First-principles data

According to PBE0@PBE, monoclinic Si3Ge3N8 (Pm, monoclinic) (ε_biax = -2.25% in the (001) plane) has a calculated minimum direct energy gap of 5.744 eV.

According to WC, CdTa2O6 (C2/m) (on the lattice of CdV2O6) has a calculated minimum direct energy gap of 3.469 eV.

According to r2SCAN, HfSiO4 (F-43m) has a calculated minimum direct energy gap of 5.346 eV.

According to PBE+D3(BJ), monoclinic LuGa3O6 (Cm, monoclinic) (ε_biax = +2.4% in the (010) plane) has a calculated minimum direct energy gap of 1.910 eV.

At the PBEsol level, monoclinic Cd4SSeTe2 (Pm, monoclinic) (at a pressure of 4 GPa) (remark: doubtful: the gap is so narrow that the bands may be crossed or inverted) shows a calculated minimum direct energy gap of 0.139 eV.

At the HSE06 level, cubic potassium aluminate (at the lattice parameters of RbAlO2) shows a calculated minimum direct energy gap of 4.484 eV.

At the PBE0@PBE level, orthorhombic GaB3N2As2 (Pmm2, orthorhombic) (at a pressure of 2 GPa) shows a calculated minimum direct energy gap of 2.619 eV.

At the HSE06 level, a sheet of MoWS4 (+6% biaxial strain in its plane) shows a calculated minimum direct energy gap of 1.688 eV.

According to revPBE, tetragonal Pb2TiSnO6 (I4mm, tetragonal) (ε_biax = +0.5% in the (001) plane) has a calculated minimum direct energy gap of 2.106 eV.

At the PBE level, GeSi2O6 (C2) shows a calculated minimum direct energy gap of 4.588 eV.

According to HSE06, trigonal YScGaN3 (P3m1, trigonal) has a calculated minimum direct energy gap of 2.888 eV.

According to HSE06+D3(BJ), Ga4PAs3 (P-43m) (on the lattice of In4PAs3) has a calculated minimum direct energy gap of 0.153 eV. In experiments on Ga4PAs3 (alloy, F-43m), the band gap is 1.72 eV (film, photoluminescence).